Calculated properties

With r2SCAN, we obtain for Zr3O2 (R-3c, #167) a bulk modulus of 189 GPa.
Calculations on Pt3Pd3Mg2 (Pmmm, #47) with r2SCAN yield a permittivity at 633 nm (ε1) of -8.3 and a permittivity at 633 nm (ε2) of 18.
With HSE06, we obtain for Ti2PaNa3S6 (C2/m, #12) a calculated least direct gap of 1.32 eV.
Calculations on rock-salt ThP with r2SCAN yield a bulk modulus of 117 GPa. Measurements on ThP (Fm-3m) find a bulk modulus of 137 GPa.
Calculations on Bi3La6TeSe2 (C2/m, #12) with r2SCAN+rVV10 yield a mean Bader basin volume (La) of 24.7 Å³, a mean Bader basin volume (Bi) of 45.2 Å³, a mean Bader basin volume (Te) of 42.1 Å³ and a mean Bader basin volume (Se) of 35.7 Å³.
Calculations on NiHo2B4O10 (P21/c, #14) with r2SCAN+U yield a bulk modulus of 215 GPa.
Calculations on Zr2Se3S (Pmn21) with r2SCAN+rVV10 yield a mean electron effective mass of 0.81 m_e.
With r2SCAN+rVV10, we obtain for Sr3AsI3 (P21/m, #11) an electrons per atom (filled shells, As 4s) of 1.8, a band centre from the valence band top (filled shells, As 4s) of -8.63 eV, an electrons per atom (filled shells, As 4p) of 5.0, a band centre from the valence band top (filled shells, As 4p) of -0.50 eV, an electrons per atom (filled shells, I 5p) of 5.7 and a band centre from the valence band top (filled shells, I 5p) of -2.93 eV.
With r2SCAN+U, we obtain for BiCuO5As (P-1, #2) a mean spins with what they induce (Cu) of 1 μB.
With r2SCAN, we obtain for Ni3Al (P63/mmc) a largest spin moment within a sphere of 0.38 μB. Experimentally, Ni3Al (cubic Cu3Au type (L1_2), Pm-3m) has an ordered moment of 0.075 μB (for Ni, magnetisation).
Calculations on C12H10Br2FeN2O6 (P21/c, #14) with r2SCAN+rVV10 yield a field gradient Vzz (Br) of 76.9 ×10²¹ V/m², a field gradient's asymmetry (Br) of 0.04, a quadrupole coupling size (Br) of 574 MHz and a highest NQR line (Br) of 287 MHz.
With r2SCAN, we obtain for HfCoAl (P-62m) a quadrupole coupling size (Al) of 3.78 MHz and a highest NQR line (Al) of 1.12 MHz.
Calculations on InCoLa4 (C2/m, #12) with r2SCAN yield a formation energy of -0.3 eV/atom.
Calculations on Sc4PdPt2 (R-3m) with r2SCAN yield a resistivity times mean free path along worst axis of 20.4 ×10⁻¹⁶ Ω m².
Calculations on SnGa2Ba3Si (Imm2, #44) with r2SCAN yield a calculated band gap of 0.0 eV.
Calculations on CuAu3Al (C2/m) with r2SCAN yield a plasma frequency of 6.99 eV, a rms Fermi velocity of 10.2 ×10⁵ m/s, a resistivity times mean free path of 10.7 ×10⁻¹⁶ Ω m², a lowest plasma frequency of 6.54 eV, a highest plasma frequency of 7.56 eV and a resistivity times mean free path along best axis of 9.74 ×10⁻¹⁶ Ω m².
With r2SCAN, we obtain for Zr3Ti2TaN6 (C2/m) an electrons per atom (filled shells, N 2p) of 4.2 and a band centre from the Fermi level (filled shells, N 2p) of -5.66 eV.
Calculations on WLaBO6 (P21, #4) with r2SCAN yield a distance to the next valence band of 0.00 eV.
With HSE06, we obtain for Dy3Tb5N8 (R-3m, #166) (remark: 4f levels left out) a calculated least direct gap of 0.81 eV.
With r2SCAN+rVV10, we obtain for C2H3CuN4 (P21/c, #14) an electrons per atom (filled shells, Cu 3d) of 9.7, a band centre from the valence band top (filled shells, Cu 3d) of -0.97 eV, an electrons per atom (filled shells, C 2p) of 2.0, a band centre from the valence band top (filled shells, C 2p) of -6.69 eV, an electrons per atom (filled shells, N 2p) of 3.6 and a band centre from the valence band top (filled shells, N 2p) of -6.05 eV.
Calculations on Pd2PtGe (P4/mmm) with r2SCAN yield a states at Fermi level with spin-orbit coupling of 0.27 per eV per atom.
Calculations on BiAcK2Te4 (P2/m, #10) with r2SCAN shifted to the HSE06 gap+SOC yield a refractive index at long wavelengths of 2.88, an electronic permittivity of 8.32, a refractive index at 589 nm of 3.81, a birefringence at long wavelengths of 0.353, a birefringence at 589 nm of 0.942 and an onset of direct absorption at 1 per μm of 1.67 eV.
Calculations on Sc2O2Se (P-3m1, #164) with r2SCAN yield a hole mass (in the ab plane) of 0.43 m_e and a hole mass (along c) of 4.0 m_e.
With r2SCAN, we obtain for La8Al3Ge9 (C2/m) a resistivity times mean free path along worst axis of 50.6 ×10⁻¹⁶ Ω m² and a spin polarisation of current of 8 %.